Calculated properties

Calculations on Cs4IBr3 [Pm-3m] with PET-OMat-S (machine-learned potential) yield a volume per atom of 53.5 Å³/atom. With LDA, we obtain for InGaPAs [Pmm2] a volume per atom of 23.4 Å³/atom. Calculations on FeB-type LaSi with PBEsol yield a volume per atom of 24.8 Å³/atom. Experiment gives it a volume of 25.16 Å³/atom (diffraction). With PBE, we obtain for ScZn3 [P63/mmc] a volume per atom of 16.6 Å³/atom. With PET-OMAD-S (machine-learned potential), we obtain for CuAu-I-type GaSb0.5As0.5 a volume per atom of 25.5 Å³/atom. Calculations on Co2NiSn2S2 [C2/m] with PET-OMat-S (machine-learned potential) yield a volume per atom of 16.0 Å³/atom. With SevenNet-0 (machine-learned potential), we obtain for YNi2 [Fd-3m] a volume per atom of 15.4 Å³/atom. When it is measured, the volume is 15.43 Å³/atom (diffraction). With PBE, we obtain for SnWO5 [Pmc21] a volume per atom of 18.1 Å³/atom. With PET-OMat-S (machine-learned potential), we obtain for ordered Sn0.25Si0.25Ge0.5 [P-4m2] a volume per atom of 25.7 Å³/atom. Calculations on FeAg3 [Pm-3m] with PBEsol (remark: not the ground state) yield a volume per atom of 15.7 Å³/atom. Calculations on Cu [Fm-3m] with PET-OMat-S (machine-learned potential) yield a volume per atom of 11.8 Å³/atom. Measurements on it find a volume of 11.81 Å³/atom (diffraction). Calculations on Bi2S3 [R-3m] with PET-OMAD-S+D3(BJ) (machine-learned potential) yield a volume per atom of 24.1 Å³/atom. In experiments on Bi2S3 (Pnma), the volume is 25.11 Å³/atom (diffraction).